First-principles data

ordered Hg₀.₂₅Zn₀.₇₅S (space group P3m1), (0001) in-plane biaxial strain of +0.75%
functional: r²SCAN
directional harmonic mean hole mass ⟨1/mh*⟩⁻¹: 0.465 m_0

ordered Ba₀.₅Sr₀.₅CrO₃ (space group Fm3̄m), (001) in-plane biaxial strain of +2%
functional: vdW-DF2
net magnetic moment μ: 0.00 μB/atom

YLuO₃ (space group R3c), ε_[112̄0] = -1.5%, uniaxial
functional: GGA-PBEsol
a: 5.688 Å
lattice constant c: 14.89 Å
theoretical density: 7.526 g/cm^3
average nearest-neighbor distance ⟨dNN⟩: 2.175 Å
minimum first-shell distance around Lu: 2.160 Å
longest Lu–X distance (X = first-shell neighbor): 2.298 Å

Ge2SSe, sheet, -2.4% biaxial strain in its plane
functional: HSE06@PBE
conduction band minimum below the vacuum level: 3.20 eV

ordered Zr₀.₇₅Ti₀.₂₅O₂ (space group I4̄2m), (110) in-plane biaxial strain of +2%
functional: GGA-PBEsol
a: 5.012 Å
lattice constant c: 10.59 Å
theoretical density: 5.618 g/cm^3
average nearest-neighbor distance ⟨dNN⟩: 1.975 Å
minimum first-shell distance around O: 1.838 Å
longest O–X distance (X = first-shell neighbor): 2.263 Å

β-Co
functional: r²SCAN
volume per atom: 10.8 A^3/atom
observed: volume = 11.13 Å³/atom (diffraction)

Mn₂FeCo (space group Pmm2)
functional: LDA
remark: doubtful: it includes the strain energy of another functional's geometry
heat of formation: -0.06 eV atom⁻¹

Fe3Co2Mn7 (space group P-4m2)
functional: MACE-MPA-0 (machine-learned potential)
Voigt–Reuss–Hill shear modulus: 91.97 GPa
Young's modulus E in the Hill approximation: 225.0 GPa
C11: 208.2 GPa
C12: 109.2 GPa
C13: 99.57 GPa
C33: 188.4 GPa

ZrWC (space group P3m1), (112̄0) in-plane biaxial strain of -2.25%
functional: GGA-PBE
density of electronic states g(E) within roughly 0.2 eV on either side of the Fermi level: 0.549 states/eV per atom
Fermi velocity averaged over the Fermi surface: 2.309 10⁵ m/s
total energy per atom referenced to zero strain: 20.86 meV/atom
average in-plane stress (tensile positive): -10.23 GPa

YAlO₃ (space group R3̄c)
functional: r²SCAN
volume per atom: 10.1 A^3/atom
observed: YAlO3 (P63/mmc): volume = 12.34 Å³/atom (diffraction)

NaSr₂AsI₂ (space group P6̄m2)
functional: PET-MAD-S 1.6 (machine-learned potential)
C44: 4.71 GPa
ν_VRH: 0.336
aggregate compressional wave velocity VP: 3.052 km s⁻¹
speed of sound (shear waves, polycrystal): 1.518 km s⁻¹
Debye temperature from elastic constants: 154.3 K

MnLa₂Se₂Te₂, sheet
functional: vdW-DF2
calculated bandgap energy: 1.05 eV

Bi₄O₄SeTe (space group C2/m), ε_[001] = -1.5%, uniaxial
functional: MACE-MPA-0 (machine-learned potential)
total energy per atom referenced to zero strain: 1.256 meV/atom
uniaxial stress (+ tensile, − compressive): -1.339 GPa

Sr₆CN₂S (space group P4/mmm)
functional: GGA-PBEsol
theoretical density: 4.046 g/cm^3
average nearest-neighbor distance ⟨dNN⟩: 2.675 Å
a: 4.950 Å
lattice constant c: 10.01 Å
mean distance between the sulfur site and the 12 closest atoms: 3.643 Å

cubic GeTe (space group Fm-3m)
functional: LDA
incompressibility: 60 GPa
observed: GeTe (R3m): bulk modulus = 49.9 GPa

ordered Sb₂Se₁.₅Te₁.₂₅S₀.₂₅, sheet
functional: HSE06@PBE
calculated bandgap energy: 0.90 eV

Ir₂Si (space group P6₃/mmc), at 5 GPa
functional: GGA-PBEsol
density of electronic states g(E) within roughly 0.2 eV on either side of the Fermi level: 0.468 states/eV per atom

ordered In₀.₆Ga₀.₄P₀.₆As₀.₄ (space group Imm2), (010) in-plane biaxial strain of +0.75%
functional: LDA
a: 4.077 Å
b: 4.027 Å
lattice constant c: 29.01 Å
theoretical density: 5.068 g/cm^3
average nearest-neighbor distance ⟨dNN⟩: 2.458 Å
minimum first-shell distance around As: 2.442 Å

In2GaBP4 (space group Pm)
functional: PBE0@PBE
calculated bandgap energy: 1.62 eV

ordered In₀.₅Al₀.₅N (space group P3m1), at 10 GPa
functional: HSE06@PBE
calculated Eg^dir: 2.248 eV
observed: In0.5Al0.5N (alloy, wurtzite, P63mc): optical gap = 2.56 eV (film, sputtered on sapphire, degenerate n-type 10^20-10^21 cm-3, Burstein-Moss shifted)

NiAgCu (space group P3m1)
functional: GGA-PBEsol
net magnetic moment μ: 0.06 μB/atom

NaPb₃ (space group P4/mmm), (110) in-plane biaxial strain of -2.25%
functional: SevenNet-0 (machine-learned potential)
remark: doubtful
total energy per atom referenced to zero strain: 3.792 meV/atom
average in-plane stress (tensile positive): -0.888 GPa

Fe₂Pt (space group P3̄m1)
functional: PET-OMat-S (machine-learned potential)
volume per atom: 13.5 A^3/atom

In2PSb (space group P3m1), -0.5% biaxial strain in the (0001) plane
functional: LDA
density of electronic states g(E) within roughly 0.2 eV on either side of the Fermi level: 0.055 states/eV per atom
total energy per atom referenced to zero strain: 0.507 meV/atom
average in-plane stress (tensile positive): -0.572 GPa

In₃Ag₅O₄ (space group C2/m)
functional: GGA-PBE
theoretical density: 6.430 g/cm^3
average nearest-neighbor distance ⟨dNN⟩: 2.151 Å
a: 8.070 Å
b: 6.360 Å
lattice constant c: 9.628 Å
interaxial angle β in the conventional cell: 97.82 degrees

MoMnN (space group P2/c)
functional: GGA-PBE
theoretical density: 8.276 g/cm^3
average nearest-neighbor distance ⟨dNN⟩: 2.017 Å
a: 4.938 Å
b: 5.712 Å
lattice constant c: 4.900 Å
interaxial angle β in the conventional cell: 106.8 degrees

tetragonal LaC₂ (space group I4/mmm)
functional: GGA-PBE
volume per atom: 17.1 A^3/atom
observed: volume = 16.95 Å³/atom (diffraction)

BaPbN₂C₂S₂Cl₂ (space group Pm)
functional: HSE06@PBE
calculated Eg^dir: 3.988 eV

1T-PtS₂, (0001) in-plane biaxial strain of -2.4%
functional: GFN1-xTB (tight binding)
total energy per atom referenced to zero strain: 0.830 meV/atom
average in-plane stress (tensile positive): -0.076 GPa

paraelectric LiNbO₃, at 2.5 GPa
functional: GGA-PBEsol
effective mass of electrons: 0.58 m_0

CaMg4Nd (space group F-43m)
functional: MACE-MPA-0 (machine-learned potential)
remark: not the ground state
heat of formation: -0.09 eV atom⁻¹

Fe3GeS4O (space group P-6m2), +2.4% biaxial strain in the (0001) plane
functional: SCAN
density of electronic states g(E) within roughly 0.2 eV on either side of the Fermi level: 0.526 states/eV per atom
spin polarisation of the electronic states near the Fermi level: -85.87 %
largest on-site spin moment: 3.555 Bohr magnetons